{"formula": "Ca5VO6", "sg": "C2/m", "xc": "r²SCAN", "mass density [g/cm³]": 3.70, "formation energy with respect to competing phases [meV atom⁻¹]": 34}
{"formula": "FeSi-type ruthenium monosilicide", "sg": "P213", "xc": "r²SCAN", "r2SCAN Boltzmann-transport lattice thermal conductivity κ_l along the best-conducting direction at room temperature [W/m-K]": 16.02}
{"formula": "Ba11(CN2)2N6", "sg": "Pnn2", "case": "temperature: 300", "xc": "Boltzmann equation in r²SCAN", "average phonon linewidth-to-frequency ratio at room temperature from the Boltzmann transport equation with r2SCAN [%]": 34.54}
{"formula": "Al5As3S3", "sg": "Cm", "xc": "r²SCAN+rVV10", "elastic shear modulus [GPa]": 34, "E-modulus [GPa]": 86}
{"formula": "AgZn2AlSe4", "sg": "I-4", "xc": "r²SCAN+rVV10", "mass density [g/cm³]": 5.17, "formation energy with respect to competing phases [meV atom⁻¹]": 20, "cohesive energy [eV/atom]": 3.38}
{"formula": "TiNb4Mo3", "sg": "R-3m", "case": "(01-12) slab", "xc": "PBEsol", "E_surf [J/m2]": 2.94}
{"formula": "Hg2InBi5", "sg": "Cm", "case": "(110) surface", "xc": "r²SCAN+rVV10", "E_surf [J/m2]": 0.42}
{"formula": "Sc5O7", "sg": "C2/m", "case": "(311) slab", "xc": "r²SCAN", "work function φ [eV]": 1.37}
{"formula": "Rb2TiV2O8", "sg": "P4bm", "xc": "r²SCAN", "bulk modulus K [GPa]": 40}
{"formula": "hexagonal MnPtGa", "experiment": "net moment 1.1 μB/atom (saturated by a field of about 0.5 T along c, from 2 to 50 K, by magnetometry, on a single crystal)", "xc": "r²SCAN", "net magnetization [μB/atom]": 1.36}
{"formula": "NiPt2", "sg": "Pnma", "xc": "r²SCAN", "net magnetization [μB/atom]": 0.54}
{"formula": "Ca2ScTaO6", "sg": "P21/c", "xc": "r²SCANh", "E_f [eV/atom]": -3.52}
{"formula": "Sm2NiPtO6", "sg": "P21/c", "xc": "r²SCAN+U", "mass density [g/cm³]": 9.09, "formation energy with respect to competing phases [meV atom⁻¹]": -15}
{"formula": "tetrasulfur dinitride (S4N2)", "sg": "P42nm", "xc": "r²SCAN+rVV10", "E_f [eV/atom]": 0.42}
{"formula": "Na2MnGeO4", "sg": "Pc", "xc": "r²SCAN+U", "mass density [g/cm³]": 3.56, "formation energy with respect to competing phases [meV atom⁻¹]": -16}
{"formula": "Fe4Ni3", "sg": "I4/mmm", "xc": "r²SCAN", "mean interband contribution to Im ε between 800 and 2500 nm": 16.8, "⟨σ_abs⟩/V over the 700–1350 nm band for a small sphere in H₂O [μm² per μm³]": 5.6, "⟨σ_abs⟩/V over the 400–700 nm band for a small sphere in H₂O [μm² per μm³]": 13.4}